In experiments on unstrained RuLaBa2O6 (P-1), the volume is 15.59 Å³/atom (diffraction). RuLaBa2O6 [P-1, No. 2] (ε_biax = +0.5% in the (100) plane) was studied in r²SCAN+rVV10 (remark: not the ground state), where its V/N equals 15.6 Å3/atom.